Computed values

Q: What does AM05 give for SrLu2S2H4 in I4/mmm (+0.5% uniaxial strain along [100])?
A: The energy relative to the unstrained structure is 0.160 meV atom⁻¹ and the applied uniaxial stress (σ > 0 for tension) is 0.723 GPa.

Task: estimate the SOGGA11 result for ordered CuSn0.5Ge0.5P2 in #82.
Answer: formation energy from the elements -0.04 eV per atom

Task: estimate the SevenNet-l3i5 (machine-learned potential) result for AgHfPd in P4/nmm (remark: without LO-TO splitting).
Answer: ω_max(Γ) 149 cm⁻¹

Q: What does mTASK give for Hg1 Na1 P1 S4 in #82?
A: The average electron effective mass is 2.19 mₑ.

Q: What does PBEsol give for Al1 Ca3 In2 in #65?
A: The polycrystalline P-wave velocity is 4.180 km/s, the polycrystalline shear wave velocity is 2.375 km/s and the elastic Debye temperature θD is 263.8 K.

Task: estimate the PBEsol result for Al3 Mo1 W2 in #10 (remark: without LO-TO splitting).
Answer: ω_max(Γ) 370 cm⁻¹

Task: estimate the PBEsol result for Ag1 Cu2 I4 in #111 ((001) plane strained biaxially by +2.4%) (remark: without LO-TO splitting).
Answer: ω_max(Γ) 163 cm⁻¹

When Mn1 S1 (F-43m) is measured, the volume is 21.95 Å³/atom (diffraction).
Task: estimate the LDA result for Mn1 S1 in #119.
Answer: volume per atom 18.6 Å^3/atom